DFT results

Pb4CuO5 (P2_1/m, monoclinic) / r²SCAN / density 7.85 g/cm³ / energy above competing phases 37 meV/atom / cohesive energy 4.05 eV/atom
Cs2Hf4O9 (C2/m), compare: mixture / GGA-PBEsol / volume in PBEsol 14.94 Å³ per atom / formation energy in PBEsol -3.106 eV per atom
TlBi2O4Br (P4/mmm, tetragonal) / r²SCAN+rVV10 / magnetic moment 0.0 μB/atom
CaMg2P2 (P-3m1, trigonal) / r²SCAN / volume 22 Å³/atom
DyNiGa (Pnma) / GGA-PBE / formation energy -0.6 eV/atom
Cs2MgCrCl6 (C2/m, monoclinic) / r²SCAN+U+rVV10 / magnetic moment 0.0 μB/atom
MgCdTe2 (I-42d) / GGA-PBE / density 4.61 g/cm³ / energy above competing phases 3 meV/atom / cohesive energy 2.44 eV/atom
lithium metaarsenate (LiAsO3) (C2/c, monoclinic) / r²SCAN / density 3.72 g/cm³ / energy above competing phases 27 meV/atom / cohesive energy 4.28 eV/atom [lab value: density = 3.66 g/cm³ (single crystal, pycnometry)]
orthorhombic perovskite barium plutonate / r²SCAN / volume 17 Å³/atom [lab value: volume = 16.84 Å³/atom (diffraction)]
CsCu5S3 (Pmma, orthorhombic) / HSE / theoretical band gap 1.2 eV [lab value: band gap = 1.41 eV (UV-vis diffuse reflectance)]
Hf2Ga7 (P4/mmm) / GGA-PBE / shear modulus 33 GPa / Young's modulus 89 GPa
Ba2PdCu3 (P6/mmm, hexagonal) / r²SCAN / formation energy -0.2 eV/atom